formula & symmetry & system & method & remark & workfunction [eV] & experiment \\
\hline
TiHfNbC$_3$ (110) surface & I4mm, tetragonal & 6.7 Å thin film & DFT (PBEsol) & - & 3.83 & - \\
Ti$_2$PSe$_2$ & R$\bar{3}$m, rhombohedral & atomically thin sheet, 3L & r²SCAN+rVV10 & - & 5.46 & - \\
TiVAl$_2$ (110) surface & P4/mmm, tetragonal & 7.7 Å thin film & TM & - & 4.17 & - \\
Ti5MnRh4 & P4/mmm & (101) surface, 8.7 Å film & DFT (r2SCAN) & doubtful & 3.94 & - \\
WAl (110) surface & Fd$\bar{3}$m, cubic & 8.8 Å thin film & DFT (r2SCAN) & - & 4.72 & - \\
BaAuIn$_2$Si (100) surface & I4mm, tetragonal & 4.6 Å thin film & DFT (r2SCAN) & - & 3.61 & - \\
Zr$_3$Cr$_2$N$_5$ (100) surface & C2/m, monoclinic & 13.1 Å thin film & hybrid DFT (HSE06) & - & 4.20 & - \\
NbPdGa (110) surface & I4mm, tetragonal & 10.2 Å thin film & HISS & - & 4.30 & - \\
CaIr2Sn2 & P4/nmm & (110) surface, 8.7 Å film & DFT (PBEsol) & - & 4.23 & - \\
Sr$_3$Cu$_2$In$_4$ (110) surface & C2/m, monoclinic & 4.3 Å thin film & DFT (r2SCAN) & - & 2.79 & - \\
YScPd$_2$Ga$_2$ (11$\bar{2}$0) surface & P$\bar{3}$m1, trigonal & 8.8 Å thin film & DFT (PBEsol) & - & 4.16 & - \\
CoCu$_4$Al$_5$ (010) surface & C2/m, monoclinic & 8.0 Å thin film & OFR2 & - & 4.66 & - \\
Zr$_4$NiGe (100) surface & I422, tetragonal & 13.0 Å thin film & DFT (r2SCAN) & - & 2.96 & - \\
Mn$_3$Cu$_4$Ge$_2$ & - & (10$\bar{1}$0)-cut slab, ~12 Å thick, indexed on the ordered crystal's axes, outermost Cu replaced by Ni & hybrid DFT (HSE06) & doubtful & 4.39 & - \\
Ti2MoSb & P4/mmm & (110) surface, 9.6 Å film & hybrid DFT (HSE06) & - & 4.26 & - \\
ScRuCoP2 & I-4m2 & (100) surface, 3.8 Å film & r²SCAN+rVV10 & - & 4.43 & - \\
MnP-type iridium monosilicide (110) surface & Pnma, orthorhombic & 9.8 Å thin film & hybrid DFT (HSE06) & - & 4.88 & IrSi (Pnma): work function 5.08 eV (photoemission in UHV) \\
Ta4Mo3 & R-3m & (0001) surface, 6.5 Å film & HSE03 & - & 3.75 & - \\
Pd8AuIn2 & C2/m & (001) surface, 6.0 Å film & DFT (r2SCAN) & - & 4.40 & - \\
ScRhPtIn & - & (100)-cut slab, ~11 Å thick & DFT (PBEsol) & - & 4.04 & - \\
Zr2TiAl & Fm-3m & (110) surface, 4.8 Å film & hybrid DFT (HSE06) & - & 3.66 & - \\
Mg2Au2Ag & P4/mbm & (101) surface, 11.9 Å film & hybrid DFT (HSE06) & - & 3.70 & - \\
D019 MoCo$_3$ (0001) surface & - & 4.0 Å thin film & WC & - & 4.77 & - \\
YbHg2 & - & (11-20) film, about 10 Å thick & hybrid DFT (HSE06) & - & 3.84 & - \\